DFT results

rhombohedral CrBr₃, ε_biax = -0.5% in the (0001) plane
functional: rev-vdW-DF2
volume: 26.1 Å³ per atom
measured: unstrained CrBr3 (R-3): volume = 25.74 Å³/atom (diffraction)

tetragonal Sr₂MgWO₆
functional: PBE
volume: 12.7 Å³ per atom

InGaPAs (R3m)
functional: PBE
volume: 25.1 Å³ per atom

Ag₂MgHgAs₂S₆ (P1, triclinic), uniaxial strain ε = -0.75% along [100]
functional: PET-MAD-S 1.6 (machine-learned potential)
volume: 22.5 Å³ per atom

C11b Cr₂Al (I4/mmm, tetragonal)
functional: PBEsol
volume: 12.2 Å³ per atom

rock-salt PbTe (Fm-3m)
functional: PBE
volume: 35.3 Å³ per atom
measured: volume = 33.36 Å³/atom (120 K, diffraction)

CoAg₂Cu (P2/m, monoclinic)
functional: MACE-MPA-0 (machine-learned potential)
volume: 15.0 Å³ per atom

Zr₃Te₂S (R32, rhombohedral)
functional: PET-OMat-S (machine-learned potential)
volume: 22.3 Å³ per atom

ScCd₄ (I4/m, tetragonal), uniaxial strain ε = -2% along [001]
functional: PBEsol
volume: 20.4 Å³ per atom

NbWMo₂Se₈ (Pmm2, orthorhombic), ε_biax = -1.6% in the (010) plane
functional: PBE+D3(BJ)
volume: 19.5 Å³ per atom

GaBO₂S (Ima2, orthorhombic)
functional: PBEsol
volume: 13.3 Å³ per atom

TaWAl6 (P-6m2)
functional: PET-MAD-S 1.6 (machine-learned potential)
volume: 15.3 Å³ per atom

Au₆GaAlF₁₂ (R3̄m, rhombohedral)
functional: SevenNet-l3i5 (machine-learned potential)
remark: doubtful: it relaxed to a cell whose proportions differ from the given one's by over 8%
volume: 15.8 Å³ per atom

perovskite CsCdF₃
functional: PBE
volume: 18.9 Å³ per atom

rock-salt TiC (Fm-3m), +0.75% biaxial strain in the (001) plane
functional: PBEsol
volume: 10.0 Å³ per atom
measured: unstrained TiC (Fm-3m): volume = 10.13 Å³/atom (diffraction)

Mg₄TiN₄ (P4̄3m, cubic)
functional: PET-OMAD-S (machine-learned potential)
volume: 12.4 Å³ per atom